Simulation summary

compound & symmetry & system & theory & formation energy from the elements [eV per atom] & lab value \\
\hline
3R-MoSe2 & R3m & - & r²SCAN+D4 & -0.76 & MoSe2 (P63/mmc): formation enthalpy -234.2 kJ/mol (powder, 298.15 K, fluorine-combustion calorimetry) \\
SrAgP & #109 & - & r2SCAN & -0.83 & - \\
LiRh$_{3}$Pb$_{2}$ & #191 & - & r2SCAN & -0.05 & - \\
LaMnGe$_{3}$ & #194 & - & r2SCAN & -0.51 & - \\
TiIrH & #123 & - & r2SCAN & -0.62 & - \\
TiCuAl & #63 & spin polarisation off & r2SCAN & -0.35 & - \\
CsBiHgTe$_{3}$ & #63 & - & r²SCAN+rVV10 & -0.58 & - \\
Sr$_{3}$Cr$_{2}$O$_{5}$ & #71 & - & r2SCAN & -2.62 & - \\
TiCrAlC & P-6m2 & - & r2SCAN & -0.45 & - \\
KIrSe2 & R-3m & - & PBE & -0.62 & - \\
Sr$_{8}$Fe$_{2}$P$_{2}$S$_{7}$ & #12 & - & r²SCAN+rVV10 & -1.98 & - \\
YbNi4In & F-43m & - & r2SCAN & -0.30 & - \\
Cd$_{2}$In$_{4}$Bi$_{3}$ & #166 & - & r2SCAN & 0.01 & - \\
anti-K2NiF4-type Ca$_{4}$As$_{2}$O & - & - & r²SCAN+rVV10 & -1.98 & - \\
Pr3Ni4Ge4 & Immm & - & PBE & -0.69 & - \\
LuYCl$_{6}$ & #225 & - & r²SCAN0 & -2.59 & - \\
CuFeO(OH)$_{2}$F & #9 & - & r2SCAN & -1.36 & - \\
BaInBi$_{2}$ & #44 & - & PBE & -0.47 & - \\
SrPtAl$_{3}$ & #107 & - & r²SCAN+rVV10 & -0.71 & - \\
Rh$_{7}$Te & #129 & - & PBE & -0.06 & - \\
Li$_{3}$NiCo$_{2}$O$_{6}$ & #12 & - & r²SCAN+U & -1.63 & - \\
cubic cesium silver bismuth chloride & - & - & r2SCAN & -1.59 & - \\
TiPdAl & #189 & - & r2SCAN & -0.68 & - \\
Sc$_{5}$MoS$_{9}$ & #146 & - & r2SCAN & -1.91 & - \\
TiTeI & P21/m & - & r²SCAN+rVV10 & -0.91 & - \\
CoNi$_{3}$B$_{2}$ & #42 & - & r2SCAN & -0.24 & - \\
K3InIr2O9 & P-3m1 & - & r2SCAN & -1.27 & - \\
PtZn & #221 & spin polarisation off & r2SCAN & -0.58 & - \\
Fr2AgAsBr6 & P4mm & - & r²SCAN+rVV10 & -1.13 & - \\
thallium hexafluoroantimonate & #148 & - & r²SCAN+rVV10 & -2.50 & - \\
iron cobaltite & #74 & - & r²SCAN+U & -1.43 & - \\
orthorhombic antiperovskite Ba$_{3}$GeO & - & - & r2SCAN & -1.52 & - \\